δ-TiH2 (Fm-3m, No. 225) by DFT-PBE -> magnetic moment 0.0 μ_B/atom
elpasolite AgCs2SbCl6 by HSEsol -> calculated smallest direct gap 3.18 eV
CrAs (Pnma, No. 62) by BLYP -> elastic constant C33 125 GPa, elastic constant C44 82.4 GPa, elastic constant C66 49.6 GPa
Heusler SnTiPd2 (Fm-3m, No. 225) by LAK -> unit-cell edge length a 6.531 Å [lab value: a = 6.335 Å (cubic MnCu2Al-type full Heusler, 300 K, powder XRD)]
zincblende GaP by RPBE -> longitudinal velocity of sound 5.94 km s⁻¹, transverse sound velocity 3.57 km s⁻¹, TD 421 K [lab value: longitudinal speed of sound = 6.32 km/s (298 K), transverse speed of sound = 3.75 km/s, Debye temperature = 446 K (300 K)]
Ta4AlC3 (P63/mmc) by revPBE -> B0 229 GPa [lab value: bulk modulus = 261 GPa (powder, anvil cell compression)]
CsTmCdTe3 (Cmcm) by revPBE+D3 (remark: 4f levels left out) -> calculated smallest direct gap 1.52 eV [lab value: band gap = 2.01 eV (orthorhombic)]
P2Se5 (P21/c, No. 14), r2SCAN+rVV10 optimized structure by HISS -> calculated smallest direct gap 2.35 eV
7M weberite Ta2Ca2O7 by r2SCANh -> V/N 13 Å³ per atom [lab value: Ta2Ca2O7 (Fd-3m): volume = 12.67 Å³/atom (diffraction)]
cubic TiSrO3 by DFT-PBE -> unit-cell edge length a 3.935 Å [lab value: a = 3.9 Å (cubic perovskite, ceramic, 298 K, powder XRD)]
wolframite TaInO4 (P2/c, No. 13), structure from r2SCAN relaxation by G0W0@PBE -> calculated smallest direct gap 5.62 eV
antifluorite K2Se by vdW-DF2 -> V/N 39 Å³ per atom [lab value: volume = 37.69 Å³/atom (diffraction)]
FeLa4Sb2Se10 (Pbcm, No. 57) by PBE+D3 (remark: D3 may have made this false) -> unit-cell edge length a 15.573 Å, length of lattice vector b 7.868 Å, length of lattice vector c 13.693 Å [lab value: a = 15.596, b = 7.869, c = 13.96 Å (293 K, diffraction, on the paper's own axes)]
NbS2Cl2 (C2/m) by DFT-PBEsol -> ΔHf -1.1 eV atom⁻¹
TeCl4 (C2/c, No. 15) by PET-OMATPES (a learned potential that was trained on r2SCAN), at its own relaxed structure and not DFT's -> V/N 32 Å³ per atom [lab value: volume = 29.59 Å³/atom (173 K, diffraction)]
trigonal Se (P3221, No. 154) by DFT (LDA) -> unit-cell edge length a 3.945 Å, length of lattice vector c 5.121 Å [lab value: a = 4.36, c = 4.95 Å (gray, 298 K)]
w-InN by AM05 -> shear modulus of a randomly oriented polycrystal 55.4 GPa, isotropic modulus of elasticity E 146 GPa, isotropic Poisson's ratio 0.317, elastic constant C11 215 GPa, elastic constant C12 103 GPa, elastic constant C13 85.7 GPa [lab value: C12 = 104 GPa (298 K); InN (P63mc): C11 = 225 GPa (film, grazing-incidence inelastic x-ray scattering), C13 = 108 GPa (film, grazing-incidence inelastic x-ray scattering)]
IrSe2 (Pnma, No. 62) by B3LYP -> calculated smallest direct gap 1.51 eV
InTi2C (P63/mmc, No. 194) by rVV10 -> elastic constant C33 242 GPa, elastic constant C44 84.1 GPa, elastic constant C66 106 GPa
HoPt3 (Pm-3m) by r2SCAN+D4 -> unit-cell edge length a 4.064 Å [lab value: a = 4.058 Å (ordered Cu3Au type)]
rutile ZnF2 (P42/mnm) by r2SCAN0 -> highest zone-center phonon frequency with LO-TO splitting 538 1/cm
2-MnP4 (P-1) by B3LYP -> ΔHf -0.1 eV atom⁻¹
Cu2Y (Imma, No. 74) by BEEF-vdW -> B0 76 GPa
MnB4 (P21/c, No. 14) by BEEF-vdW -> elastic constant C33 532 GPa, elastic constant C44 236 GPa, elastic constant C66 230 GPa
A15 Mo3Si (Pm-3n, No. 223) by B3LYP -> unit-cell edge length a 4.913 Å [lab value: a = 4.89 Å]
spinel ZnFe2O4 (Fd-3m) by DFT-r2SCAN -> shear modulus of a randomly oriented polycrystal 71.2 GPa, isotropic modulus of elasticity E 189 GPa, isotropic Poisson's ratio 0.330, elastic constant C11 251 GPa, elastic constant C12 152 GPa, elastic constant C13 152 GPa [lab value: shear modulus = 62.5 GPa (single crystal, Hill average of ultrasonic elastic constants of Watanabe et al.), C11 = 250.5 GPa (ultrasonic phase comparison), C12 = 148.4 GPa (ultrasonic phase comparison)]
BiO4I (Pca21, No. 29), r2SCAN+rVV10 optimized structure by G0W0@r2SCAN, plus r2SCAN's shift by spin-orbit coupling -> calculated smallest direct gap 3.88 eV
Pt2Si (I4/mmm) by vdW-DF2 -> V/N 17 Å³ per atom [lab value: volume = 15.49 Å³/atom (diffraction)]
szomolnokite (FeSO4·H2O) (C2/c) by revPBE+D3 (remark: D3 may have made this false) -> elastic constant C33 67.0 GPa, elastic constant C44 24.2 GPa, elastic constant C66 24.7 GPa
NaCl-type SrSe by revPBE+D3 -> ε_inf 5.18 [lab value: electronic permittivity = 4.8 (rock-salt)]
hexagonal TaSi2 by DFT-HSE06 -> V/N 14 Å³ per atom [lab value: volume = 14.47 Å³/atom (diffraction)]
layered perovskite RuSr2O4 by MS2 -> magnetic moment 0.3 μ_B/atom